DFT results

1T-HfSe2 in P-3m1, sheet, 3 layers
functional: LDA
electron affinity: 5.35 eV

ordered In0.8Ga0.2As in Imm2, No. 44, (010) slab, film thickness 10.8 Å
functional: HSE06
ionisation energy: 5.24 eV

WSSe, neutral V_S center in a sheet, 36-atom supercell
functional: HSE06
calculated largest energy gap near the Fermi level: 1.888 eV
calculated HOMO-LUMO gap: 1.888 eV

Sn2Ge2SSe3 in Pm, No. 6
functional: GLLB-SC
CBM effective mass: 0.32 m_0

Hf2TaS2Se4 in Cm, sheet, 2 layers
functional: LDA
WF: 5.35 eV

WGeSi in I4mm, No. 107, (110) slab, film thickness 11.5 Å
functional: PBEsol
surface energy σ: 2.25 J/m^2

GeSb2S2Te2 in R3m, No. 160, Sn_Ge center, 1 out of 4
functional: PBEsol
remark: doubtful: it includes the strain energy of another functional's geometry
substitution energy: -0.28 eV

MoW2N3 in R32, No. 155, Ta_W center, x_Ta = 25%
functional: rSCAN
electronic DOS in a window of about ±0.4 eV centered on the Fermi energy: 0.491 states/eV per atom

wurtzite ZnS, (11-20) slab, film thickness 11.3 Å
functional: revTPSS
ionisation energy: 6.16 eV
measured: ZnS (phase not stated): ionisation energy 7.5 eV (photothreshold)

Ga4SeS3 in Cm, sheet, 1 layer
functional: r2SCAN+D3(BJ)
remark: doubtful
electron affinity: 3.56 eV

Fe2AsI in P4mm
functional: r2SCAN+rVV10
remark: doubtful: it includes the strain energy of another functional's geometry
formation energy per atom: 0.02 eV atom⁻¹

Pt3Hg in Pm-3m, No. 221, (111) slab, film thickness 11.5 Å
functional: optB88-vdW
remark: doubtful: it includes the strain energy of another functional's geometry
surface energy σ: 1.21 J/m^2

MnCo2Pd in P4mm, No. 99, (110) slab, film thickness 5.8 Å
functional: PBE
average nearest-neighbor distance: 2.460 angstrom
slab thickness d between the centres of the outermost atoms: 4.181 angstrom
smallest interatomic separation: 2.297 angstrom

chalcopyrite CuInS2 in I-42d, (110) surface, 7.8 Å film
functional: LDA
remark: doubtful: it includes the strain energy of another functional's geometry
surface energy σ: 0.71 J/m^2

Bi2Sb2S3Te3 in Cm, neutral S vacancy (site 1 of 3), 30-atom cell, from the pure elements
functional: rev-vdW-DF2
E_form: 1.97 eV

Ca2Au2Pb in P4/mbm, No. 127, (100) slab, film thickness 7.8 Å
functional: PBE
remark: doubtful: it includes the strain energy of another functional's geometry
surface energy σ: 0.72 J/m^2

HfTaMoNb2C5 in Imm2, No. 44
functional: PET-MAD-S 1.6 (machine-learned potential)
ω_max(Γ) of the simulation cell: 632.4 cm-1

AlB2P3 in Cmc21, No. 36, neutral V_B center, 72-atom supercell
functional: LDA
remark: doubtful: the moment doesn't fit the electron count, so bands are partly filled on this k-mesh
net spin magnetisation per cell: 0.845 μB
largest single-site spin moment (m_max): 0.217 μB

KTaO3 in Pm-3m
functional: HSE06@PBE
remark: doubtful: the result may have an error that comes from the set-up or the analysis
calculated energy band gap: 3.96 eV
measured: band gap 3.5 eV (powder, diffuse reflectance)

MnNbC2 in P63/mmc, No. 194, (10-10) slab, film thickness 4.9 Å
functional: r2SCAN
remark: doubtful: it includes the strain energy of another functional's geometry
surface energy σ: 2.02 J/m^2

BaSrTi2O6 in Fm-3m, No. 225
functional: PBEsol+U
cell volume per atom: 12.4 Å3/atom

Zr2HfSiO8 in Cmmm, No. 65, neutral Zr_Hf center, 48-atom supercell
functional: PBE
average nearest-neighbor outward relaxation at the defect site: 0.010 angstrom
largest host-atom relaxation distance: 0.015 angstrom

ZrTaSnSe6, sheet
functional: MACE-MPA-0 (machine-learned potential)
formation energy per atom: -0.81 eV atom⁻¹

CaCdF4 in P4/mmm, No. 123
functional: PET-OMat-S (machine-learned potential)
cell volume per atom: 13.9 Å3/atom

B20 RhSi, Sb_Si center, 1 out of 16
functional: PBEsol
calculated HOMO-LUMO gap: 0.000 eV

Mg2GeSiO6 in R3, neutral Ge vacancy, 40-atom cell
functional: PBE
net spin magnetisation per cell: 4 μB
largest single-site spin moment (m_max): 0.473 μB

CdI2-type SnSe2, two-dimensional structure, 4 monolayers
functional: PBEsol+D3(BJ)
hole effective mass m_h* harmonically averaged over directions: 0.413 m_0

In3AlP4 in Cm
functional: SevenNet-l3i5 (machine-learned potential)
cell volume per atom: 25.0 Å3/atom

wurtzite AlAs in P63mc, neutral As interstitial, 36-atom cell, Al-rich
functional: MACE-MPA-0 (machine-learned potential)
E_form: 3.36 eV

Fe2Co3 in I4/mmm, No. 139
functional: PBE
net spin moment: 2.11 μB/atom

Au2CuSn3 in P-3m1, No. 164
functional: SevenNet-0 (machine-learned potential)
C44: 16.38 GPa
ν_H: 0.422

B2AsSb in R3m, No. 160, (11-20) slab, film thickness 7.2 Å
functional: PBE
surface energy σ: 1.15 J/m^2